{"compound": "cinnabar (mercury sulfide)", "space_group": "P3221", "system": "-3% isotropic strain within the (0001) plane", "method": "PBE+D3(BJ)", "remark": "doubtful", "calculated smallest direct gap [eV]": 1.070, "measured": "unstrained HgS (α (cinnabar, hexagonal), P3121): band gap = 2.0 eV"}
{"compound": "Ta2Nb3P5", "space_group": "Amm2", "method": "DFT (r2SCAN)", "remark": "doubtful: it includes the strain energy of another functional's geometry", "energy of formation [eV per atom]": -1.1}
{"compound": "HfZr2SiO8", "space_group": "Pmm2", "method": "CHGNet 0.3.0 (machine-learned potential)", "volume [Å³ per atom]": 11}
{"compound": "InGaSeTe", "space_group": "R3m", "system": "biaxially strained by +3% in the (0001) plane, cell otherwise fixed", "method": "PBE+D3(BJ)", "remark": "without LO-TO splitting", "top optical phonon [cm⁻¹]": 238}
{"compound": "Ti3V3Al2C4", "space_group": "P-3m1", "method": "DFT (LDA)", "volume [Å³ per atom]": 11}
{"compound": "Sc5Ga2N7", "space_group": "C2/m", "method": "DFT (PBEsol)", "volume [Å³ per atom]": 11}
{"compound": "gold(I) bromide (AuBr)", "space_group": "P42/ncm", "system": "-4.5% [100] uniaxial strain", "method": "PBE+D4", "volume [Å³ per atom]": 27, "measured": "unstrained AuBr (P42/ncm): volume = 28.02 Å³/atom (diffraction)"}
{"compound": "WMo", "space_group": "Cmme", "system": "-2% isotropic strain within the (010) plane", "method": "MACE-MPA-0 (machine-learned potential)", "volume [Å³ per atom]": 16}
{"compound": "Cd2ZnTe3", "space_group": "Imm2", "method": "PET-MAD-S 1.6 (machine-learned potential)", "remark": "without LO-TO splitting", "top optical phonon [cm⁻¹]": 173}
{"compound": "Ba2As2O5", "space_group": "P21/c", "method": "SevenNet-l3i5 (machine-learned potential)", "lowest optical phonon at the zone centre (negative if imaginary) [cm⁻¹]": 39.42}
{"compound": "Al3B4N7", "space_group": "Cm", "system": "at 8 GPa", "method": "DFT (LDA)", "hole mass (harmonic mean over directions) [m_e]": 1.069}
{"compound": "Bi2Sb2S3Se3", "space_group": "R3m", "system": "uniaxial ε_[1-100] = +1.5%, ε⊥ = 0", "method": "PBE+D3(BJ)", "calculated smallest direct gap [eV]": 0.319}
{"compound": "indium nitride (InN)", "space_group": "P63/mmc", "method": "DFT (PBEsol)", "shear modulus (Hill average) [GPa]": 41.27, "Young's modulus (Hill average) [GPa]": 114.3, "energy relative to the wurtzite structure [meV/atom]": 337.4, "Poisson's ratio (Hill average)": 0.385}
{"compound": "cubic perovskite cesium magnesium fluoride", "system": "+2.4% isotropic strain within the (001) plane", "method": "DFT (PBEsol)", "remark": "without LO-TO splitting", "top optical phonon [cm⁻¹]": 368}
{"compound": "Si7C4Ge3", "space_group": "R3m", "system": "at 3 GPa", "method": "DFT (PBEsol)", "density of states within about 0.4 eV of the Fermi level [states/eV per atom]": 0.237}
{"compound": "CdSnS2", "space_group": "R3m", "method": "r²SCAN+rVV10", "energy of formation [eV per atom]": -0.4}